First-principles data

1. Hf5ZrO3 (space group P31m): DFT-r2SCAN lowest q = 0 optical phonon frequency ν_opt (minus sign if imaginary) 98.00 1/cm
2. LiGaI4 (lithium tetraiodogallate) (space group I-4, #82): DFT-r2SCAN cell parameter a 6.579 angstrom, c lattice constant 11.43 angstrom, volumetric mass density 3.922 g/cm3, mean nearest-neighbour distance 2.608 angstrom, average distance d_avg from Ga to the 4 nearest atoms 2.572 angstrom
3. magnesium zinc tin oxide (MgZnSn2O6) (space group R3, #146): DFT-PBEsol (remark: without LO-TO splitting) highest optical phonon frequency at Γ 610 1/cm
4. YB2C2 (space group P4/mbm), on the lattice of LaB2C2: DFT-r2SCAN phonon-limited in-plane resistivity ρab at 300 K 31.57 uOhm cm, phonon-induced electrical resistivity in the c direction at 300 K 40.70 uOhm cm, λep 0.833, 300 K electron mean free path 4.915 nm [experiment: unstrained YB2C2 (P4/mbm): electron–phonon coupling constant = 0.4 (polycrystal, by McMillan's formula, McMillan formula with Tc = 1.0 K)]
5. HfSnO4 (space group I-4m2), +1.6% biaxial strain in the (110) plane: DFT (LDA) theoretical band gap 3.00 eV
6. Ti3C2N (space group P-3m1, #164): optB86b-vdW V/N 9.9 Å³/atom
7. BAl2N3 (space group Imm2, #44): DFT-r2SCAN cell parameter a 2.912 angstrom, b-axis length 8.727 angstrom, c lattice constant 4.171 angstrom, volumetric mass density 3.346 g/cm3, mean nearest-neighbour distance 1.693 angstrom, average distance d_avg from B to the 4 nearest atoms 1.647 angstrom
8. C49 zirconium disilicide, at 6 GPa: DFT-HSE06 (remark: without LO-TO splitting) highest optical phonon frequency at Γ 473 1/cm
9. indium copper selenide (InCuSe2) (space group R-3m, #166): PET-MAD-S 1.6 (machine-learned potential) (remark: without LO-TO splitting) highest optical phonon frequency at Γ 318 1/cm [experiment: InCuSe2 (I-42d): highest zone-centre phonon = 212 cm⁻¹ (unpolarised far-infrared reflectivity)]
10. Zn4BeS4Te (space group R3m, #160), uniaxial strain ε = -2.4% along [11-20]: PET-MAD-S 1.6 (machine-learned potential) strain energy Es 3.245 meV/atom, σ_uniaxial (tensile > 0) -2.132 GPa
11. scandium indium nitride (ScInN2) (space group P4/nmm, #129), -1.5% (001) biaxial strain: TPSSh theoretical band gap 1.14 eV
12. Ba2CuO2F (space group R-3m): GW (G₀W₀@r2SCAN) theoretical lowest direct bandgap 3.675 eV
13. mercury zinc selenide (HgZn2Se3) (space group C2, #5): DFT (LDA) directional harmonic mean hole mass ⟨1/mh*⟩⁻¹ 0.384 m_0
14. intermetallic La2CuGaAl6 (space group P4mm, #99): DFT-PBEsol lowest q = 0 optical phonon frequency ν_opt (minus sign if imaginary) 75.21 1/cm, phonon-limited in-plane resistivity ρab at 300 K 31.20 uOhm cm, phonon-induced electrical resistivity in the c direction at 300 K 39.68 uOhm cm, λep 0.251, 300 K electron mean free path 8.961 nm
15. zirconium molybdenum nickel silicide (ZrMoNiSi3) (space group Amm2, #38), constrained to the ZrHfNiSi3 lattice: DFT-HSE06 lowest q = 0 optical phonon frequency ν_opt (minus sign if imaginary) 118.9 1/cm
16. Sc3As2 (space group R-3m): DFT-HSE06 V/N 22.4 Å³/atom [experiment: Sc3As2 (Pnma): volume = 20.49 Å³/atom (diffraction)]
17. beta-beryllium monoxide, +1.5% (110) biaxial strain: DFT-HSE06 theoretical band gap 8.87 eV [experiment: unstrained BeO (wurtzite, P63mc): band gap = 10.6 eV]
18. RbCs3N6Cl2 (space group P4, #75): PET-OMat-S (machine-learned potential) (remark: without LO-TO splitting) highest optical phonon frequency at Γ 2134 1/cm
19. indium hafnium nitride (InHf4N4) (space group I4/m, #87): DFT-PBEsol D(E) averaged from about 0.2 eV below to about 0.2 eV above EF 0.339 states/eV per atom, single-crystal elastic constant C11 214.8 GPa, single-crystal elastic constant C12 198.8 GPa, single-crystal elastic constant C13 82.89 GPa, single-crystal elastic constant C33 516.8 GPa, single-crystal elastic constant C44 83.34 GPa
20. Sr2ScNbO6 (space group R-3), on the lattice of Sr2ScBiO6: DFT-HSE06 theoretical lowest direct bandgap 4.546 eV
21. Zr2NbIr (space group Ama2): GAM ΔHf -0.29 eV/atom
22. BaSrAsI (space group R3m), -0.8% biaxial strain in the (11-20) plane: DFT-r2SCAN V/N 38.7 Å³/atom
23. MoAu3 (space group P63/mmc): rMS-RPBEl D(E) averaged from about 0.2 eV below to about 0.2 eV above EF 0.972 states/eV per atom
24. LuCsS2O8 (space group P-3m1, #164): DFT-HSE06 theoretical lowest direct bandgap 7.415 eV
25. barium iridium arsenide (BaIr2As2) (space group I4/mmm, #139): DFT-r2SCAN ρλ product along [001] 14.57 10⁻¹⁶ Ω m²
26. SrNiLiGa (space group R3m): DFT-r2SCAN lowest q = 0 optical phonon frequency ν_opt (minus sign if imaginary) 75.91 1/cm
27. strontium thorium bromide (SrThBr6) (space group R-3, #148), +1% (0001) biaxial strain: DFT-r2SCAN cell parameter a 7.280 angstrom, c lattice constant 20.11 angstrom, volumetric mass density 4.313 g/cm3, mean nearest-neighbour distance 2.877 angstrom, smallest first-neighbour distance of thorium 2.850 angstrom, maximum first-shell bond length around thorium 2.850 angstrom
28. rhombohedral Ca3SiO5 (space group R3m), +1% uniaxial strain along [0001]: DFT-PBEsol (remark: without LO-TO splitting) highest optical phonon frequency at Γ 937 1/cm
29. grossite (monocalcium dialuminate): DFT-PBEsol V/N 12.4 Å³/atom [experiment: volume = 12.40 Å³/atom (diffraction)]
30. intermetallic MgLaSn (space group I4/mmm, #139): DFT-PBEsol polycrystalline shear modulus in the Voigt-Reuss-Hill approximation 33.83 GPa, E_Hill 84.14 GPa, single-crystal elastic constant C11 97.35 GPa, single-crystal elastic constant C12 50.90 GPa, single-crystal elastic constant C13 21.06 GPa, single-crystal elastic constant C33 112.2 GPa
31. sodium strontium lanthanum selenide (NaSr2LaSe4) (space group P2/m, #10), -1.5% biaxial strain in (001), no Poisson relaxation: DFT-PBEsol theoretical lowest direct bandgap 1.327 eV
32. tantalum hafnium indium carbide (TaHfInC) (space group P-6m2, #187): DFT-PBEsol ρ(300 K) 26.6 uOhm cm